Calculated properties

BaAgP in P-6m2 | DFT-r2SCAN | cell volume per atom: 26.2 A^3/atom; vs observed: BaAgP (P63/mmc): volume = 25.76 Å³/atom (diffraction)
HfZrSe2Te2 in P-3m1 | r²SCAN+rVV10 | near-Fermi-level density of states (DOS, window half-width ≈ 0.2 eV): 0.203 states/eV per atom
HfTaWMo in Cmm2 | r²SCAN+SOC | near-Fermi-level density of states (DOS, window half-width ≈ 0.2 eV): 0.947 states/eV per atom | average vF: 4.290 10⁵ m/s
Mo₃S₃Se₂Te in P3m1 | PET-OMAD-S+D3(BJ) (machine-learned potential) | bulk modulus B0: 76 GPa
ordered In₀.₂₅Ga₀.₂₅Al₀.₅Sb in P-42m | GW (G₀W₀@r²SCAN) | calculated min. direct gap: 1.179 eV
PbSi₄C₅ in I-4 | GFN1-xTB (tight binding) | hole effective mass (harmonic mean over directions): 0.948 m_e
NaLiZrF₆ in P312 | DFT-HSE06 | elastic modulus C33: 38.34 GPa | elastic modulus C44: 15.58 GPa | Hill-averaged Poisson ratio: 0.275 | vL (polycrystal): 4.085 km/s | transverse sound velocity vt of the polycrystalline aggregate: 2.277 km/s | Debye temperature from elastic wave velocities: 315.4 K
ordered LiTa₀.₅Nb₀.₅O₃ in P1 | MACE-MPA-0 (machine-learned potential) | bulk modulus B0: 68 GPa
Mo₃Rh₂Cu₃ in P-4m2 | rev-vdW-DF2 | near-Fermi-level density of states (DOS, window half-width ≈ 0.2 eV): 0.766 states/eV per atom
Mo₂SnP in Pmn2₁, in the unit cell of Mo₂AsP | DFT-r2SCAN | near-Fermi-level density of states (DOS, window half-width ≈ 0.2 eV): 0.522 states/eV per atom
ordered K₀.₅Na₀.₅MgAs in P4mm | r²SCAN+D4 | CBM effective mass: 0.18 m_e
SrPt₂Cd₃ in P6/mmm | DFT-HSE06 | near-Fermi-level density of states (DOS, window half-width ≈ 0.2 eV): 0.322 states/eV per atom | VRH shear modulus G: 30.39 GPa | E_Hill: 80.81 GPa | elastic modulus C11: 99.52 GPa | elastic modulus C12: 47.59 GPa | elastic modulus C13: 76.01 GPa
PbYAgS2Se in Cmcm | DFT-PBEsol | mean high-frequency relative permittivity: 10.87 | direction-averaged n(0): 3.297
D019 MoIr₃, (0001)-plane biaxial strain: +1.5%, cell clamped out of plane | DFT-HSE06 (remark: without LO-TO splitting) | highest-frequency Γ mode without LO–TO splitting: 205 cm⁻¹
LaInS2 in Pmma | r²SCAN+SOC | near-Fermi-level density of states (DOS, window half-width ≈ 0.2 eV): 0.329 states/eV per atom
TaHfMoRh in P4mm, in the unit cell of TaNbMoRh | DFT-HSE06 | calculated Eg: 0.00 eV
Ga₃Al₄P₆Sb in R3m | BEEF-vdW (remark: doubtful: the gap is so narrow that the bands may be crossed or inverted) | calculated Eg: 0.14 eV
YNbSi in P4/nmm | DFT (LDA) | cell volume per atom: 19.7 A^3/atom
MgSc2SiO6 in R-3 | LAK | calculated Eg: 5.30 eV
CaSnSe₂ in R-3m | PET-OMAD-S (machine-learned potential) (remark: doubtful) | Tr(κL)/3 at 300 K: 1.939 W m-1 K-1 | in-plane (⊥ c) lattice thermal conductivity at 300 K: 1.834 W m-1 K-1 | lattice contribution to the c-axis thermal conductivity at 300 K: 2.150 W m-1 K-1 | isotopically pure lattice thermal conductivity κ_pure at 300 K, averaged over x, y and z: 1.960 W m-1 K-1
Rb₂KTcO₄ in I-4, under an applied pressure of 10 GPa | r²SCAN+D3(BJ)-ATM | cell volume per atom: 16.2 A^3/atom
LaIrGa3 in I4mm | DFT-PBEsol | near-Fermi-level density of states (DOS, window half-width ≈ 0.2 eV): 0.578 states/eV per atom | VRH shear modulus G: 32.41 GPa | E_Hill: 87.71 GPa | elastic modulus C11: 138.0 GPa | elastic modulus C12: 61.29 GPa | elastic modulus C13: 87.91 GPa
HfRhNiCu in Pmmm | DFT-HSE06 | E_f: -0.61 eV/atom
HfZrVN3 in P3m1 | DFT-r2SCAN (remark: not the ground state; doubtful) | E_f: -1.62 eV/atom